Computed values

According to optB86b-vdW, Mg2In2S5 (P-3m1) has an E_form of -1.01 eV atom⁻¹.

At the r2SCAN+rVV10 level, Al2Mo3N6 (P63/mcm) shows an E_form of -1.04 eV atom⁻¹.

At the r2SCAN meta-GGA level, CaNi3O5 (P21/m) shows an E_form of -1.58 eV atom⁻¹.

At the HSE06 hybrid DFT level, MoB2O6 (C2) shows an E_form of -2.16 eV atom⁻¹.

At the r2SCAN+rVV10 level, 2H-WSe2 (P63/mmc) shows an E_form of -0.61 eV atom⁻¹. In the lab, WSe2 (P63/mmc) shows a formation enthalpy of -185.3 kJ/mol (298 K).

At the r2SCAN meta-GGA level, Sr2PtInGaAs3 (P3m1) shows an E_form of -0.90 eV atom⁻¹.

At the r2SCAN+U level, Ca4CrIrV2O12 (P-1) shows an E_form of -2.66 eV atom⁻¹.

At the r2SCAN meta-GGA level, In3GaTeSe3 (R3m) shows an E_form of -0.62 eV atom⁻¹.

According to r2SCAN+U, Cu2MgPtO4 (P2/m) has an E_form of -1.30 eV atom⁻¹.

At the r2SCAN meta-GGA level, Na4PoO5 (P-1) shows an E_form of -1.50 eV atom⁻¹.

At the r2SCAN+rVV10 level, Mg4ZnSe5 (R3m) shows an E_form of -1.31 eV atom⁻¹.

At the r2SCAN meta-GGA level, Pd6SiSb2 (P-62m) shows an E_form of -0.53 eV atom⁻¹.

At the r2SCAN+rVV10 level, YAl3(BO3)3(OH)3 (R3) shows an E_form of -2.75 eV atom⁻¹.

At the r2SCANh level, Mn2Ti3SnO12 (Cmm2) shows an E_form of -2.60 eV atom⁻¹.

According to optB86b-vdW, anti-La2O3-type Mg3Sb2 has an E_form of -0.40 eV atom⁻¹. In the lab, it shows a formation enthalpy of -68 kcal/mol.

At the r2SCAN meta-GGA level, Ba6AuIn7O16 (I-42d) shows an E_form of -2.11 eV atom⁻¹.

At the r2SCAN meta-GGA level, AlS (Imm2) shows an E_form of -0.96 eV atom⁻¹.

According to r2SCAN meta-GGA, VGe2 (P6222) has an E_form of -0.13 eV atom⁻¹.

At the r2SCAN+U level, FeScAl(PO4)3 (R3c) shows an E_form of -2.76 eV atom⁻¹.

According to HSE06 hybrid DFT, Ti3SnO8 (P-4m2) has an E_form of -2.79 eV atom⁻¹.

At the r2SCAN+rVV10 level, Sc2SnSbTe2 (P-4m2) shows an E_form of -0.96 eV atom⁻¹.

At the r2SCAN meta-GGA level, Ga4OSe4 (Amm2) shows an E_form of -0.90 eV atom⁻¹.

At the HSE06 hybrid DFT level, KLaCu2B2Se6 (P-3) shows an E_form of -0.78 eV atom⁻¹.

At the r2SCAN meta-GGA level, Zr3Nb2Zn (P4mm) shows an E_form of -0.08 eV atom⁻¹.

According to r2SCAN+U, NiPtO2 (R-3m) has an E_form of -0.90 eV atom⁻¹.

At the r2SCAN meta-GGA level, Mo2Tc2C (R-3m) shows an E_form of 0.05 eV atom⁻¹.

At the HSE06 hybrid DFT level, Cs2Sn5Si3B16N16F24 (P1) shows an E_form of -2.09 eV atom⁻¹.

At the r2SCANh level, CdP2 (I4122) shows an E_form of -0.20 eV atom⁻¹.

At the r2SCAN meta-GGA level, TaNbC2 (P4/mmm) shows an E_form of -0.66 eV atom⁻¹.

According to r2SCAN meta-GGA, ScNbN2 (P21/m) has an E_form of -1.74 eV atom⁻¹.

According to HSE06 hybrid DFT, Ca2AlSiAs (P63mc) (no spin) has an E_form of -0.73 eV atom⁻¹.

According to r2SCAN+U, Cs2Hg3NiO6 (R-3) has an E_form of -0.84 eV atom⁻¹.